| Crystal | Space group | System | Functional | Remark | Result | experiment |
|---|---|---|---|---|---|---|
| C₁₀H₄F₂O₂S | Pnma | at 3 gigapascals | TASK | - | calculated electronic band gap 3.74 eV | - |
| Zr₂Au₂C | R3̄m | in the unit cell of Ti₂Au₂C | HSE | - | second-order elastic constant C33 479.6 GPa; second-order elastic constant C44 117.9 GPa; Poisson's ratio (Voigt–Reuss–Hill average) 0.345; vL (polycrystal) 5.453 km/s; polycrystalline shear wave velocity 2.650 km/s; θD from the mean sound velocity 362.7 K | - |
| MgCd₃Se₃Te | Pmm2 | in the unit cell of MgPb₃Se₃Te | GGA-PBEsol | doubtful: a control may not isolate what it is meant to, or may not be quite as described | near-Fermi-level density of states (DOS, window half-width ≈ 0.2 eV) 0.152 states/eV per atom | - |
| Cr₃Au₅ | Cmmm | at 6 gigapascals | DFT-LDA | not the ground state | net spin moment 1.41 μB per atom | - |
| Ca₃Sc₂O₇ | I4/mmm | - | AM05 | doubtful: it includes the strain energy of another functional's geometry | formation energy from the elements -2.67 eV/atom | - |
| MgWN2 | P63/mmc | - | mBJ | - | harmonic average of the effective mass of holes over crystal directions 0.408 mₑ | - |
| Hf₂S₃ | C2/m | - | r²SCAN | doubtful: two programs disagree under PBEsol | average volume per atom 19.6 Å³ per atom | - |
| Ga4BNP4 | R3m | - | r²SCAN | - | average volume per atom 16.7 Å³ per atom | - |
| C₄Cl₃CoO₄Pb | R3 | in the unit cell of C₄Cl₃CoO₄Ge | rev-vdW-DF2 | - | electron band mass 1.90 mₑ | - |
| NaCaSb | F-43m | - | DFT-LDA | - | formation energy from the elements -0.81 eV/atom | - |
| Ca₂NiN₂ | I4/mmm | - | GGA-PBEsol | doubtful: it relaxed to a cell whose proportions differ from the given one's by over 8% | average volume per atom 14.9 Å³ per atom | volume = 15.56 Å³/atom (297 K, diffraction) |
| ordered In₀.₅Ga₀.₅As | Cmmm | in the unit cell of InGaSb₂ | GGA-PBEsol | doubtful: a control may not isolate what it is meant to, or may not be quite as described | near-Fermi-level density of states (DOS, window half-width ≈ 0.2 eV) 0.570 states/eV per atom | - |
| TaMnNi₂ | P4/mmm | - | r²SCAN | - | near-Fermi-level density of states (DOS, window half-width ≈ 0.2 eV) 0.405 states/eV per atom; average Fermi velocity 4.085 10⁵ m/s; spin polarization P close to the Fermi level -90.31 %; arithmetic mean of the Voigt and Reuss shear moduli 104.0 GPa; modulus of elasticity (Hill average) 266.1 GPa; second-order elastic constant C11 266.7 GPa | - |
| Cr₃Pt₁₂Al | P4/mmm | - | WC | - | net spin moment 0.48 μB per atom | - |
| La₃Ni₄Ga₂ | C2/m | (100) biaxial strain, ε = +1.6% | MACE-MPA-0 (machine-learned potential) | - | average volume per atom 20.1 Å³ per atom | unstrained La3Ni4Ga2 (C2/m): volume = 19.89 Å³/atom (diffraction) |
| VCo₃ | P6₃/mmc | (101̄0) biaxial strain, ε = -1% | MACE-MPA-0 (machine-learned potential) | - | average volume per atom 10.8 Å³ per atom | unstrained VCo3 (P6/mmm): volume = 11.21 Å³/atom (diffraction) |